DFT results

* MgZn2S3 [P3m1]: PBE0 calculated lowest direct bandgap 4.454 eV
* tetragonal CuCo2Ni [#123]: MACE-MPA-0 (machine-learned potential) VRH shear modulus G 91.81 GPa, aggregate Young's modulus Y (VRH) 237.1 GPa, C11 263.2 GPa, C12 165.7 GPa, C13 142.0 GPa, C33 277.2 GPa
* Y2Sc2AlInSb6 [P2/m]: r2SCAN average Sb-site bond length (6 nearest neighbors) 3.017 angstrom
* tetragonal LaPd2Si2 [#139]: PET-OMAD-S (machine-learned potential) lowest optical phonon frequency at Γ (imaginary shown as negative) 112.8 1/cm
* trigonal silicon(IV) selenide (SiSe2) [#152], -0.5% biaxial strain in the (0001) plane: PBEsol lowest optical phonon frequency at Γ (imaginary shown as negative) 34.96 1/cm
* cubic Ba2SrIrO6 [#225]: r2SCAN (remark: not the ground state; doubtful: it includes the strain energy of another functional's geometry) formation energy from the elements -2.23 eV per atom
* ZnSn5O6 [Cm]: MACE-MPA-0 (machine-learned potential) (remark: without LO-TO splitting) highest phonon wavenumber at q = 0 (without LO–TO splitting) 516 1/cm
* hexagonal zirconium(III) nitride (ZrN) [#194], +1% uniaxial strain along [0001]: LDA calculated energy gap 0.00 eV [experiment: unstrained ZrN (Fm-3m): band gap = 0 eV (a metal, no gap)]
* cuprite red copper oxide, at 4 GPa: SevenNet-l3i5 (machine-learned potential) mean atomic volume 12.6 Å3/atom [experiment: Cu2O (Pn-3m) at ambient pressure: volume = 12.96 Å³/atom (diffraction)]
* AlSb [F-43m], -3% uniaxial strain along [111], other dimensions held: PBE elastic strain energy 8.717 meV/atom, tension-positive uniaxial stress -3.090 GPa
* Al4AsSb3 [R3m]: PBEsol lowest optical phonon frequency at Γ (imaginary shown as negative) 41.58 1/cm
* hexagonal PdNi5 [#187]: LDA (VWN) electronic DOS in a window of about ±0.2 eV centered on the Fermi energy 2.096 states/eV per atom, spin polarization near the Fermi level -81.40 %, maximum site-projected spin moment 0.719 Bohr magnetons